rev-vdW-DF2 gives r-BN (R3m) (+3% uniaxial strain along [11-20]) a calculated band gap of 3.90 eV. When unstrained BN (3-layer polytype, R3m) is measured, the optical gap is 5.95 eV (8 K, micro-photoluminescence).
DFT-LDA gives SrMgPO4F (C2/c) (remark: doubtful: it includes the strain energy of another functional's geometry) a formation energy of -3.33 eV per atom.
AM05+U gives BiO₁₁SbTi₄ (Cm, No. 8) (remark: doubtful: it includes the strain energy of another functional's geometry) an energy of mixing from Bi2Ti4O11 and Sb2Ti4O11 in the C2/m structure of 0.145 meV/atom.
r²SCAN gives CdHgMgSe₄Zn (I4̄, No. 82) a volume of 26.7 Å³ per atom.
PET-OMAD-S (machine-learned potential) predicts that intermetallic V₂Al₃ (C2/m, No. 12) (+2% [001] uniaxial strain) has a lowest optical phonon at the zone centre (negative if imaginary) of 191.8 cm⁻¹.
rVV10 predicts that AsGaSe₄ (P4̄2c, No. 112) has a bulk modulus of 18 GPa.
rigid-ion Morse (force field) gives ordered Mg₀.₂₅Zn₀.₇₅O (P3m1, No. 156) (+0.75% [0001] uniaxial strain) an energy relative to the unstrained cell of 0.182 meV/atom and a uniaxial stress, positive in tension of 0.674 GPa.
MS-PBEl predicts that intermetallic W₃Ru (Immm, No. 71) has a density of states within about 0.2 eV of the Fermi level of 0.788 states/eV per atom and a mean Fermi velocity of 4.455 10⁵ m/s.
PET-OMat-S (machine-learned potential) gives Al₃BP₃Sb (P3m1, No. 156) (pressurized to 2 GPa) (remark: without LO-TO splitting) a highest zone-center phonon of 582 cm⁻¹.
GGA-PBEsol predicts that transjordanite (Ni₂P) has a formation energy of -0.56 eV per atom. As measured, Ni2P (P-62m) has a formation enthalpy of -44 kcal/mol (298 K).
r²SCAN gives Lu₂MgO₆Si (I4/m, No. 87) an electron effective mass of 0.72 electron masses.
HSE gives manganese nickel gold nitride (MnNi₂AuN) (P4/mmm, No. 123) a density of states within about 0.4 eV of the Fermi level of 0.144 states/eV per atom, a spin polarisation near the Fermi level of -14.44 %, a highest zone-centre vibration of the computed cell of 637.6 cm⁻¹ and a largest spin moment on one atom of 3.715 μB.